First-principles data

Hf2Mo3Al4 [Fmmm, #69] by r²SCAN → mean interband ε2 from 800 to 2500 nm 38
Ti3MoGa4 [Pmn21] by r²SCAN → electrons per atom (filled shells, Ti 3d) 2.9, band centre from the Fermi level (filled shells, Ti 3d) -1.60 eV, electrons per atom (filled shells, Mo 4d) 5.4, band centre from the Fermi level (filled shells, Mo 4d) -2.19 eV, electrons per atom (filled shells, Ga 4s) 1.1, band centre from the Fermi level (filled shells, Ga 4s) -7.02 eV
KCoFe2Br8 [P1] by r²SCAN+U+rVV10 → mean Bader charge (K) 0.87 e, mean Bader charge (Co) 1.14 e, mean Bader charge (Fe) 1.31 e, mean Bader charge (Br) -0.58 e
Sr2OIF [Cmme] by r²SCAN+rVV10 → mean Bader basin volume (Sr) 18.9 Å³, mean Bader basin volume (O) 16.8 Å³, mean Bader basin volume (I) 50.9 Å³, mean Bader basin volume (F) 15.4 Å³
IrAgBi6 [C2/m, #12] by r²SCAN+rVV10 → electrons per atom (filled shells, Ir 5d) 8.2, band centre from the Fermi level (filled shells, Ir 5d) -2.76 eV, electrons per atom (filled shells, Ag 4d) 9.7, band centre from the Fermi level (filled shells, Ag 4d) -5.43 eV, electrons per atom (filled shells, Bi 6s) 1.8, band centre from the Fermi level (filled shells, Bi 6s) -11.07 eV
Ag2InGaSe4 [I-4, #82] by HSE → calculated least direct gap 1.18 eV, calculated band gap with spin-orbit coupling 1.14 eV [experiment: AgGa0.5In0.5Se2 (alloy, I-42d): band gap = 1.4 eV (optical transmission edge)]
La2Mg4RhAu [Amm2, #38] by r²SCAN (remark: metallic, and in good metals electrons carry most of the heat) → bulk over shear modulus 2.11, longitudinal sound speed 3.87 km/s, transverse sound speed 2.08 km/s, mean sound speed 2.32 km/s, Debye temperature 240 K, minimum lattice thermal conductivity 0.54 W/(m K)
K3PmTb2Se6 [C2/m, #12] by r²SCAN+rVV10 → electron density of states mass 1.3 m_e, effective density of conduction states at 300 K 3.9e+19 per cm³, distance to the next conduction band 0.37 eV, hole mass 0.70 m_e, hole density of states mass 1.3 m_e, effective density of valence states at 300 K 3.9e+19 per cm³
TlZnCrF6 [P312, #149] by r²SCAN+U → mean Bader charge (Tl) 0.93 e, mean Bader charge (Zn) 1.51 e, mean Bader charge (Cr) 2.05 e, mean Bader charge (F) -0.75 e
Nb6SbTe [Pm-3, #200] by r²SCAN → interband ε2 (0.5 eV) 46, interband ε2 (0.75 eV) 47, interband ε2 (1 eV) 40, interband ε2 (1.25 eV) 39, interband ε2 (1.5 eV) 40, interband ε2 (2 eV) 36
Ba6PSe2Br3 [C2/m, #12] by r²SCAN+rVV10 → unscreened plasma energy of free electrons 3.22 eV, least unscreened plasma energy over polarisations 3.15 eV, lowest plasmon 1.50 eV, width of clear window above plasmon 0.83 eV, sunlight absorbed by an opaque piece 66 %, daylight through a 10 nm film 90 %
Sr3Au2Ga9 [Immm, #71] by r²SCAN → width of hyperbolic range 0.00 eV, mean interband ε2 from 800 to 2500 nm 48
LaBeH5 [Imm2, #44] by r²SCAN → resistivity times mean free path along worst axis 243 ×10⁻¹⁶ Ω m²
La3Ru2Ge7 [Cmmm] by r²SCAN → energy of formation -0.66 eV per atom
Sc2Ni2Ge3 [Cmcm, #63] by r²SCAN → shear modulus 76.9 GPa, Young's modulus 192 GPa, Poisson ratio 0.25, density 6.42 g/cm³, hydrostatic bulk modulus 125 GPa, universal anisotropy index 0.07
Ba2MnNpS6 [C2/m, #12] by r²SCAN → electron density of states mass 1.4 m_e, effective density of conduction states at 300 K 4.1e+19 per cm³, distance to the next conduction band of its spin 0.73 eV, distance to the conduction bottom of the other spin 1.12 eV, hole mass 0.48 m_e, hole density of states mass 0.71 m_e
Ca2TaWO6 [P21/c] by r²SCAN+U → energy of formation -3.01 eV per atom
NaMnCl3 [R-3] by r²SCAN+U shifted to the HSE06 gap → onset of direct absorption at 1 per μm 5.79 eV, calculated onset above band gap 0.42 eV, onset of direct absorption at 10 per μm 6.61 eV, direct absorption at 589 nm 0.00 per μm, efficiency of an ideal solar cell 0.5 μm thick by direct absorption 0.0 %
Ca2Pt2Bi3 [C2/m, #12] by r²SCAN+rVV10 → nearest neighbours (Pt–Bi) 2.83 Å, nearest neighbours (Ca–Pt) 3.06 Å
NbRhSi [Pnma] by r²SCAN → unscreened plasma energy of free electrons 1.77 eV, least unscreened plasma energy over polarisations 1.66 eV, lowest plasmon 21.96 eV, sunlight absorbed by an opaque piece 43 %, daylight through a 10 nm film 18 %, width of hyperbolic range 0.00 eV
Ta4InC2S [P-6m2, #187] by r²SCAN → electrons per atom (filled shells, Ta 5d) 4.0, band centre from the Fermi level (filled shells, Ta 5d) -4.04 eV, electrons per atom (filled shells, In 5s) 1.1, band centre from the Fermi level (filled shells, In 5s) -6.31 eV, electrons per atom (filled shells, In 5p) 2.2, band centre from the Fermi level (filled shells, In 5p) -3.63 eV
Cu8Al [I4/mmm, #139] by r²SCAN → volume 11.7 Å³ per atom
Ga4Bi3As [R3m] by r²SCAN+rVV10 → mean Bader basin volume (Ga) 21.5 Å³, mean Bader basin volume (Bi) 38.3 Å³, mean Bader basin volume (As) 32.5 Å³
In5Ga6 [C2/m] by r²SCAN → states at the Fermi level 0.40 per eV per atom